[HSE06@PBE] TaBi3O7 (P-1, #2): theoretical min. direct gap = 3.716 eV
[LDA] Cs2Ge2Cl5Br (Cmmm, #65) (remark: doubtful: it includes the strain energy of another functional's geometry): E_f = -1.67 eV/atom
[PBE+D3(BJ)] ReTaS3Se (P3m1, #156): density of electronic states g(E) within roughly 0.2 eV on either side of the Fermi level = 0.702 states/eV per atom, degree of spin polarisation around E_F = 11.48 %, maximum atom-resolved spin moment = 0.161 μ_B
[PBE+U+D3] AlInCu2O4 (C2/m, #12) (remark: doubtful): hole eff. mass (directional harmonic avg.) = 2.610 m_e
[SevenNet-l3i5+D3(BJ) (machine-learned potential)] Al4TeSe2S (P3m1, #156), uniaxial strain ε = +1.6% along [1-100]: E_strain = 1.261 meV/atom, tension-positive uniaxial stress = 0.968 GPa
[PBE+D3(BJ)] Cd2SrSb2 (P-3m1, #164), at the lattice parameters of BaCd2Sb2 (remark: doubtful): density of electronic states g(E) within roughly 0.2 eV on either side of the Fermi level = 0.027 states/eV per atom
[PET-OMAD-S (machine-learned potential)] TiZrSe4, 2D sheet, both in-plane lattice constants changed by +2%: E_strain = 6.021 meV/atom, mean normal membrane stress (tension positive) = 1.240 N/m
[HSE06@PBE] ZnMgO2 (P4/mmm, #123): theoretical band gap = 3.26 eV; vs experimental value: Mg0.5Zn0.5O (alloy): band gap 4.5 eV (film)
[GGA-PBE] TiZrGe2 (R-3m, #166), uniaxial strain ε = -0.8% along [0001]: atomic volume = 19.0 A^3/atom
[LDA] AlCd3 (P4/mmm, #123), at the lattice parameters of Ga3Al: wavenumber of the lowest-lying optical phonon at the Brillouin zone centre (negative if imaginary) = 63.95 cm-1
[r²SCAN] Sn3AgAu (C2, #5), uniaxial strain ε = +1.5% along [100]: largest Au–ligand distance in the first coordination shell = 2.963 Å, mean lateral strain ε_lat = -0.527 %
[PBE+D3(BJ)] BiSbBr (Cm, #8): density ρ = 7.103 g/cm^3, mean NN distance = 2.823 Å, cell length a = 19.05 Å, b lattice parameter = 4.234 Å, c lattice constant = 12.52 Å, β angle of the conventional unit cell = 130.5 °
[GGA-PBEsol] HfZrN2 (Fdd2): atomic volume = 11.6 A^3/atom
[rev-vdW-DF2] Ni2OSI2 (Pmm2, #25): cell length a = 3.555 Å, b lattice parameter = 4.009 Å, c lattice constant = 8.846 Å, density ρ = 5.522 g/cm^3, mean NN distance = 2.349 Å, shortest S–neighbor distance in the first coordination shell = 2.244 Å
[r²SCAN] PtSe2, 2D sheet: theoretical min. direct gap = 1.812 eV
[GGA-PBEsol] CuAuO (Cmme, #67) (remark: without LO-TO splitting): highest optical phonon frequency at Γ = 673 cm-1
[r²SCAN] SnO (Cmce) (remark: doubtful: it includes the strain energy of another functional's geometry): E_f = -1.27 eV/atom; vs experimental value: SnO (P4/nmm): formation enthalpy -68.4 kcal/mol (single crystal, 298 K)
[optB88-vdW] ReMo3S8 (Pmm2, #25), uniaxial strain ε = -0.5% along [100]: density of electronic states g(E) within roughly 0.4 eV on either side of the Fermi level = 0.236 states/eV per atom
[LDA] Ti2Na2Sb2O (I4/mmm, #139), +3.6% (110) biaxial strain, out-of-plane dimension fixed: magnetic moment = 0.00 μB/atom
[LDA] AuBiAsBr (R3m), +0.8% uniaxial strain along [1-100]: density of electronic states g(E) within roughly 0.2 eV on either side of the Fermi level = 0.123 states/eV per atom
[GFN1-xTB (tight binding)] WS2 (P6_3/mmc, #194), (0001)-plane biaxial strain: -3%: atomic volume = 16.2 A^3/atom; vs experimental value: unstrained WS2 (P63/mmc): volume 17.68 Å³/atom (diffraction)
[GGA-PBE] NbTaCN (R3m, #160), sheared by +6.75% between the [1-100] and [0001] axes: density of electronic states g(E) within roughly 0.2 eV on either side of the Fermi level = 0.300 states/eV per atom, mean magnitude of the group velocity on the Fermi surface = 7.465 10⁵ m/s, E_strain = 28.70 meV/atom, shear stress τ = 12.42 GPa
[WC] Ge3Si3N8 (Pm), +2.25% biaxial strain in the (001) plane: theoretical min. direct gap = 3.009 eV
[GGA-PBEsol] Cu2NCl (C2), on the lattice of Cu2NBr: mean NN distance = 1.951 Å, average distance from the Cl site to its 2 nearest neighbors = 2.274 Å